Calculated properties

| formula | symmetry | case | functional | remark | result | measured |
|---|---|---|---|---|---|---|
| ordered PbMgS0.5Se1.5 | P3m1, No. 156 | - | DFT-HSE06 | - | calculated min. direct gap 2.270 eV; direction-averaged hole mass mh (harmonic mean) 0.579 m_0 | - |
| Cd2Hg3S5 | R3m | - | BEEF-vdW | doubtful: the gap is so narrow that the bands may be crossed or inverted | calculated min. direct gap 0.038 eV | - |
| bismuth indium fluoride BiInF6 | R-3, No. 148 | - | sX-LDA | doubtful: it relaxed to a cell whose proportions differ from the given one's by over 8% | calculated min. direct gap 6.172 eV; direction-averaged hole mass mh (harmonic mean) 0.992 m_0 | - |
| ordered Hf0.75Ti0.25S2 | - | 2D form, on the lattice of Hf3TiSe8 | GW (G0W0@r2SCAN) | - | calculated min. direct gap 2.708 eV | - |
| Sn2TeSe6 | P-31m, No. 162 | - | TASK | - | calculated min. direct gap 1.591 eV | - |
| barium zirconium oxide BaZrO3 | P2_1/m, No. 11 | on the lattice of BaTiO3 | DFT-PBEsol | - | calculated min. direct gap 3.403 eV | unstrained BaZrO3 (cubic perovskite, Pm-3m): smallest direct gap 4.86 eV (UV-visible transmittance) |
| C10H6O6 | C2/c, No. 15 | at 1.5 GPa | HSE06+D3 | - | calculated min. direct gap 3.337 eV | - |
| AgScSiSe4 | I-4, No. 82 | - | DFT-PBEsol | - | calculated min. direct gap 1.674 eV | - |
| scandium tungsten oxide Sc6WO12 | R-3, No. 148 | at 3 GPa | DFT-HSE06 | - | calculated min. direct gap 4.358 eV | - |
| cobalt iodide CoI3 | C2/m, No. 12 | - | DFT-HSE06 | - | calculated min. direct gap 1.710 eV | - |
| MgSc2SiO6 | R-3, No. 148 | - | GW (G0W0@r2SCAN) | - | calculated min. direct gap 7.326 eV | - |
| Zr2N2Te | Immm, No. 71 | +3% biaxial strain in the (001) plane, other dimensions held | DFT-HSE06 | - | calculated min. direct gap 1.111 eV; median optical excitation energy 5.028 eV; E_strained − E_unstrained 31.78 meV atom⁻¹; mean in-plane stress σ∥ (positive = tensile) 8.446 GPa | - |
| Be2Mg3Se2Te3 | R3m | - | HSEsol | - | calculated min. direct gap 2.177 eV | - |
| ordered Rb2K4Sb0.5As0.5Bi | Imm2, No. 44 | at 4 GPa | DFT-HSE06 | - | calculated min. direct gap 1.140 eV | - |
| chalcopyrite ZnSnAs2 | I-42d | - | r2SCAN50 | - | calculated min. direct gap 2.715 eV | band gap 0.73 eV (chalcopyrite, 300 K) |
| HfSe3 | P21/m | +2% uniaxial strain along [100] | TM | - | calculated min. direct gap 0.713 eV | - |
| calcium zinc oxide CaZnO2 | Pmmn, No. 59 | - | HSE06@PBE | - | calculated min. direct gap 4.655 eV | - |
| CdMg3S3Se | Pmm2 | - | DFT-HSE06 | - | calculated min. direct gap 3.445 eV | - |
| In2SiO5 | Pnma | - | mTASK | - | calculated min. direct gap 4.238 eV | - |
| CO2 | R-3c, No. 167 | - | RS-DDH | - | calculated min. direct gap 11.77 eV | - |
| Al4CO4 | Cmc2_1, No. 36 | - | DFT-HSE06 | - | calculated min. direct gap 5.333 eV; median optical excitation energy 10.90 eV | - |
| C2Cl2FNS | P2_12_12_1, No. 19 | +2.4% biaxial strain in the (001) plane | HSE06+D3 | - | calculated min. direct gap 5.263 eV; E_strained − E_unstrained 0.111 meV atom⁻¹; mean in-plane stress σ∥ (positive = tensile) 0.189 GPa | - |
| Pb5SnS3Te3 | P3m1, No. 156 | - | DFT-HSE06 | - | calculated min. direct gap 0.765 eV; median optical excitation energy 2.614 eV | - |
| ordered Cu2Zn0.5Hg0.5SnSe3Te | Cm, No. 8 | -3% uniaxial strain along [010] | HSE03 | - | calculated min. direct gap 0.194 eV | - |